Simulation summary

TaCo₃ (Pmmn); LDA; density of electronic states g(E) within roughly 0.2 eV on either side of the Fermi level: 1.264 states/eV per atom; spin polarization near E_F: -52.03 %; maximum site-projected spin moment: 0.902 Bohr magnetons
ordered Sr₂Al₀.₅Ga₁.₅O₅ (Fmm2); MACE-MPA-0 (machine-learned potential) (remark: without LO-TO splitting); ω_max(Γ): 698 cm-1
Ti₂S (P-3m1), fixed Zr₂S cell; optB88-vdW; density of electronic states g(E) within roughly 0.2 eV on either side of the Fermi level: 0.669 states/eV per atom
Ti₃Pt₃Ge₂Si (P3m1); SCAN+rVV10; calculated band gap: 1.18 eV
ScV₂B₆ (P6/mmm); r²SCAN; V/N: 8.4 Å3/atom
VMoN₂ (Amm2); PET-OMat-S (machine-learned potential); V/N: 9.4 Å3/atom
SrMgAl₄ (P6/mmm), +1% uniaxial deformation along [11-20]; mBEEF (remark: doubtful: the k-mesh, or the interpolation on it, may be too coarse); E_strained − E_unstrained: -0.189 meV per atom; σ (uniaxial, tension positive): 0.251 GPa
full-Heusler Co₂FeAl, -1.5% uniaxial deformation along [111]; PBEsol+DMFT; maximum dynamically screened moment of a d shell in the paramagnetic state: 2.556 Bohr magnetons; max. instantaneous d moment: 2.771 Bohr magnetons
Sn₂GePb₅ (Pm), +1.5% biaxial strain parallel to (001); r²SCAN; V/N: 38.5 Å3/atom
Cs₂Ag₂ZrS₄ (C222); r²SCAN; V/N: 29.6 Å3/atom
Ta₂WRu (Fm-3m); rSCAN; ΔE_f: -0.31 eV atom⁻¹
SrCaCdAsSb (Cmc2₁), -2% uniaxial deformation along [100]; HSE06 (remark: without LO-TO splitting); ω_max(Γ): 217 cm-1
RbNaPtC2 (P3m1); evGW0@r²SCAN; calculated smallest valence-to-conduction band gap at the same k-point: 1.136 eV
Ag₂ZnAsS₄ (I-42m); GGA-PBEsol; ΔE_f: -0.19 eV atom⁻¹
In₃AlN₃As (Cm); PBE0; calculated smallest valence-to-conduction band gap at the same k-point: 1.377 eV
GaBiCl₆ (P312); HSE06+D3 (remark: without LO-TO splitting); ω_max(Γ): 277 cm-1
MoI₃ (molybdenum(III) iodide) (C2/m); rVV10; magnetic moment per atom: 0.00 μB per atom
LiGaSe₂ (lithium gallium diselenide) (I-42d); GW (G0W0@r²SCAN); calculated smallest valence-to-conduction band gap at the same k-point: 3.758 eV [experimental value: band gap = 3.4 eV (powder, optical band gap)]
CuHg₂InTe₄ (Cm); GGA-PBEsol; V/N: 31.9 Å3/atom
PdNi₂Zn (P4/mmm); r²SCAN+rVV10; ΔE_f: -0.16 eV atom⁻¹
LaCu₂GaGe (I4mm); GGA-PBEsol; ΔE_f: -0.54 eV atom⁻¹
AcAg₂BS₄ (I222), -2.4% uniaxial deformation along [100]; GGA-PBEsol; lowest zone-center optical phonon frequency (negative if imaginary): 35.63 cm-1
CuCoS₂ (P2₁/m); GGA-PBEsol; Hill shear modulus: 34.52 GPa; polycrystalline Young's modulus (Hill): 94.36 GPa; ω_max(Γ) of the simulation cell: 433.3 cm-1; Voigt-Reuss-Hill Poisson ratio ν_VRH: 0.367; speed of sound (longitudinal, polycrystalline): 5.732 km/s; transverse acoustic velocity v_T in polycrystalline form: 2.629 km/s
wurtzite zinc telluride (P6₃mc), +1% biaxial strain parallel to (11-20); DD-RSH-CAM; calculated band gap: 2.36 eV [experimental value: ZnTe (P63mc): band gap = 2.3 eV (nanostructure, micro-photoluminescence of single nanowires at room temperature)]
Ti₂MoC₂Si (P6₃mc); HSE06 (remark: doubtful: it includes the strain energy of another functional's geometry); ΔE_f: -0.75 eV atom⁻¹
LuFe₂Si₂ (I4/mmm); HISS; lowest zone-center optical phonon frequency (negative if imaginary): 119.3 cm-1
ordered Ta₁.₅Nb₀.₅Cr (P4/mmm), fixed Ta₃NbMo₂ cell; r²SCAN+rVV10; density of electronic states g(E) within roughly 0.2 eV on either side of the Fermi level: 1.181 states/eV per atom
Sr₂Ca₄Te₅Se (C2/m); r²SCAN; direction-averaged hole mass m_h (harmonic mean): 0.379 m_0; ω_max(Γ) of the simulation cell: 207.4 cm-1; E_mix (ref. SrCa₂Te₃ and SrCa₂Se₃, both Immm): 10.70 meV per atom
ordered SnS₀.₂₅Se₀.₇₅ (R-3m), -1.2% uniaxial deformation along [1-100]; r²SCAN; a-axis lattice constant: 4.185 Å; c: 41.49 Å; ρ_calc: 5.845 g cm⁻³; average nearest-neighbor distance: 2.961 Å; minimum first-shell distance around Sn: 2.909 Å; maximum distance from Sn to its first-shell neighbors: 3.003 Å
NaBTiO₄ (I-4); GGA-PBEsol; Hill shear modulus: 33.56 GPa; polycrystalline Young's modulus (Hill): 84.92 GPa; C11: 112.5 GPa; C12: 27.00 GPa; C13: 38.96 GPa
Zr₂PdCu₃Al₂ (P3m1); GGA-PBEsol; density of electronic states g(E) within roughly 0.2 eV on either side of the Fermi level: 0.412 states/eV per atom; Hill shear modulus: 67.99 GPa; polycrystalline Young's modulus (Hill): 176.3 GPa; C11: 239.0 GPa; C12: 102.9 GPa; C13: 90.63 GPa
Sb₂AsS₂ (C2/m), at a pressure of 1 GPa; HSE06+D3(BJ); V/N: 22.0 Å3/atom [experimental value: Sb2AsS2 (C2/m) at ambient pressure: volume = 24.04 Å³/atom (diffraction)]